Computed values

- trigonal Te (space group P3221): PET-OMat-S (machine-learned potential) (remark: doubtful: it relaxed to a cell whose proportions differ from the given one's by over 8%) compression modulus 24 GPa [expt.: bulk modulus = 23 GPa (measurement temperature between 1 and 300 K)]
- monoclinic Ge5Si (space group P2/m): PBEsol a-axis lattice constant 6.906 Å, unit cell dimension b 3.990 Å, unit-cell edge length c 9.769 Å, crystallographic density Dx 4.827 g/cm³, mean nearest-neighbour distance 2.426 Å, angle between the a and c axes of the conventional cell 90.02 degrees
- orthorhombic SnPbCs2I6 (space group Pmc21), biaxially strained by +1.5% in the (001) plane, cell otherwise fixed: PBE (remark: doubtful) mh* (harmonic average over directions) 1.208 mₑ
- PtSn3S5Se3 (space group Pm): r2SCANh computed bandgap energy 1.18 eV
- monoclinic Al2Ga2PSb3 (space group Pm), (001)-plane biaxial strain: +2.25%: PBEsol V/N 27.4 A^3/atom
- hexagonal PbBr2 (space group P63mc): GW (G0W0 from PBEsol) computed bandgap energy 3.63 eV [expt.: PbBr2 (Pnma): band gap = 4.1 eV (8 K, two-photon excitation spectroscopy)]
- WHfO4 (space group Cmmm): MACE-MPA-0 (machine-learned potential) (remark: doubtful: it relaxed to a cell whose proportions differ from the given one's by over 8%) lowest optical phonon frequency at Γ (imaginary shown as negative) -186.0 1/cm
- trigonal SnZnAg2H8 (space group P3m1): r2SCAN crystallographic density Dx 3.800 g/cm³, mean nearest-neighbour distance 1.690 Å, a-axis lattice constant 4.753 Å, unit-cell edge length c 9.109 Å, mean bond length between the Sn site and its 4 nearest neighbours 1.737 Å
- tetragonal AlInSb2 (space group P-4m2): RPBE relative energy vs. the F-43m polymorph -6.15 meV/atom
- rhombohedral PbGeAs2 (space group R3m): PET-OMAD-S (machine-learned potential) (remark: doubtful: it includes the strain energy of another functional's geometry) formation energy per atom 0.11 eV/atom
- rock-salt BaSe (space group Fm-3m), ε_[111] = +2.4%, uniaxial: PBEsol mh* (harmonic average over directions) 0.465 mₑ, total energy per atom referenced to zero strain 2.658 meV/atom, σ_uniaxial (tensile > 0) 1.039 GPa
- tetragonal Nb2CaBaO6 (space group P4/mmm), sheared by +1.8% between the [001] and [110] axes: r2SCAN mean nearest-neighbour distance 2.171 Å, d_min(O–first shell) 1.971 Å, d_max from O to its first coordination shell 2.066 Å
- HfTiO4 (space group R-3m): r2SCAN formation energy per atom -3.45 eV/atom [expt.: HfTiO4 (orthorhombic alpha-PbO2 type, disordered, Pbcn): formation enthalpy = -2034 kJ/mol, or -3.513 eV/atom (powder, 298 K, oxide-melt solution calorimetry with tabulated oxide enthalpies)]
- NbSSe, sheet: PBE (remark: doubtful) work function Φ 5.87 eV
- hexagonal In2ScP2As (space group P-6m2), pressure: 4.5 GPa: PBE+D3(BJ) density of states within about 0.2 eV of the Fermi energy 0.222 states/eV per atom
- trigonal CdBeNBr (space group P3m1), pressure: 5 GPa: r2SCAN computed bandgap energy 1.02 eV
- trigonal Ga2SbB3N6 (space group P3m1): PBE V/N 9.5 A^3/atom
- trigonal Al2GaYN4 (space group P3m1), at the lattice parameters of ScGaAl2N4: MACE-MPA-0 (machine-learned potential) (remark: without LO-TO splitting) highest Γ-point phonon frequency 799 1/cm
- hexagonal ScYO3 (space group P63/mmc): HSE06 computed Eg (direct) 4.894 eV
- orthorhombic WTaSi4 (space group Cmmm): PBE (remark: doubtful: it includes the strain energy of another functional's geometry) formation energy per atom -0.36 eV/atom
- tetragonal Ti2CaBaO6 (space group P4mm), (001)-plane biaxial strain: +2%: r2SCAN computed Eg (direct) 2.416 eV
- rhombohedral AsI3 (space group R-3), ε_[1-100] = +2%, uniaxial: PBE0@PBE computed bandgap energy 3.50 eV [expt.: unstrained AsI3 (R-3): band gap = 2.54 eV (single crystal, linear extrapolation to 0 K)]
- SrPbPI (space group Pmm2): PBE+D3(BJ) formation energy per atom -0.68 eV/atom
- CrAl3O6 (space group R3), at 6 GPa: PBE+U maximum local spin moment 2.827 μB